Computed values

We ran MS2 on PtNi3Si4 (space group Pm) and found that its volume is 12.6 Å³/atom.
Experiment gives Tl3AsS3 (R3m) at ambient pressure a volume of 26.41 Å³/atom (diffraction). We ran PBE on ellisite (Tl3AsS3) (at p = 2 GPa) and found that its volume is 26.4 Å³/atom.